monoclinic WO3 in P21/c
functional: r²SCAN+D3
remark: D3 may have made this false
average volume per atom: 13 Å3/atom
lab value: volume 13.22 Å³/atom (diffraction)

monoclinic Ga2O3
functional: r²SCAN+D3
average volume per atom: 10 Å3/atom
lab value: volume 10.44 Å³/atom (273 K, diffraction)

hambergite (BBe2HO4)
functional: PBE+D3
average volume per atom: 8 Å3/atom
lab value: volume 8.25 Å³/atom (diffraction)

chalcopyrite AlCuTe2
functional: revPBE
average volume per atom: 29 Å3/atom

tetragonal FeTe in P4/nmm, #129
functional: r²SCAN+rVV10, at 300 K with vibrations
average volume per atom: 26 Å3/atom
lab value: FeTe (P63/mmc): volume 17.67 Å³/atom (diffraction)

intermetallic VCo3 in P6_3/mmc, #194
functional: hybrid DFT (HSE06)
average volume per atom: 13 Å3/atom
lab value: VCo3 (P6/mmm): volume 11.21 Å³/atom (diffraction)

rhombohedral AgO3Ta in R3c, #161
functional: vdW-DF3-opt2
average volume per atom: 12 Å3/atom
lab value: volume 12.10 Å³/atom (diffraction)

spinel Cr2O4Zn
functional: r²SCAN0
average volume per atom: 10 Å3/atom
lab value: volume 10.32 Å³/atom (298 K, diffraction)

CoBr2 (cobalt bromide) in P-3m1, #164
functional: optB86b-vdW
average volume per atom: 24 Å3/atom

wurtzite MgTe
functional: DFT-PBEsol
average volume per atom: 33 Å3/atom
lab value: volume 32.42 Å³/atom (diffraction)

B27 BFe
functional: DFT (r2SCAN)
average volume per atom: 8 Å3/atom
lab value: volume 8.23 Å³/atom (300 K, diffraction)

tetragonal scheelite BiVO4 in I41/a
functional: HSEsol
average volume per atom: 12 Å3/atom
lab value: BiVO4 (Pbcn): volume 13.51 Å³/atom (diffraction)

matlockite-type BaClF
functional: HSEsol
average volume per atom: 23 Å3/atom
lab value: volume 23.56 Å³/atom (diffraction)

La5Si3 (lanthanum silicide) in I4/mcm, #140
functional: r²SCAN0
average volume per atom: 28 Å3/atom
lab value: volume 28.05 Å³/atom (diffraction)

PdSe (palladium selenide) in P4_2/mbc, #135
functional: PBE0
average volume per atom: 20 Å3/atom
lab value: volume 19.50 Å³/atom (153 K, diffraction)

CuH in P63mc
functional: B3LYP
average volume per atom: 9 Å3/atom
lab value: volume 8.36 Å³/atom (diffraction)

CaWO4 in I41/a
functional: optB88-vdW
average volume per atom: 13 Å3/atom
lab value: volume 13.02 Å³/atom (298 K, diffraction)

L12 Mn3Ir in Pm-3m
functional: DFT (r2SCAN)
average volume per atom: 14 Å3/atom

TiOBr in Pmmn
functional: revPBE
average volume per atom: 25 Å3/atom
lab value: volume 18.77 Å³/atom (diffraction)

intermetallic Ti2Ga in P6_3/mmc, #194
functional: DFT (r2SCAN)
average volume per atom: 16 Å3/atom
lab value: volume 16.15 Å³/atom (diffraction)

Pb7O4(BO3)Br3 in C2/c
functional: HSE06+D3
average volume per atom: 21 Å3/atom
lab value: volume 21.17 Å³/atom (293 K, diffraction)

CuAl2O4 in Fd-3m
functional: r²SCANh
average volume per atom: 9 Å3/atom
lab value: volume 9.40 Å³/atom (diffraction)

PrRu4P12 in Im-3
functional: PBE+D3
average volume per atom: 15 Å3/atom

tetragonal SeTl
functional: vdW-DF2
average volume per atom: 34 Å3/atom
lab value: volume 28.02 Å³/atom (diffraction)

Ag2KPS4 in I-42m, #121
functional: rev-vdW-DF2
average volume per atom: 22 Å3/atom
lab value: volume 22.56 Å³/atom (diffraction)

TlAsS2 in P21/c
functional: AM05
average volume per atom: 27 Å3/atom
lab value: volume 25.65 Å³/atom (diffraction)

delafossite CuGaO2
functional: DFT (LDA)
average volume per atom: 11 Å3/atom
lab value: volume 11.32 Å³/atom (diffraction)

Pb7Bi4Se13 (lead bismuth selenide) in C2/m, #12
functional: r²SCAN+D4
average volume per atom: 29 Å3/atom
lab value: volume 28.43 Å³/atom (100 K, diffraction)

ThOS in P4/nmm
functional: HSEsol
average volume per atom: 17 Å3/atom
lab value: volume 17.66 Å³/atom (diffraction)

Ba2CuO6Te in C2/m, #12
functional: AM05
average volume per atom: 14 Å3/atom
lab value: Ba2CuO6Te (I4/m): volume 13.50 Å³/atom (diffraction)

rock-salt CTa
functional: RPBE
average volume per atom: 11 Å3/atom
lab value: volume 11.04 Å³/atom (diffraction)

H62Mg48O147Si34 in Pm, #6
functional: hybrid DFT (HSE06)
average volume per atom: 10 Å3/atom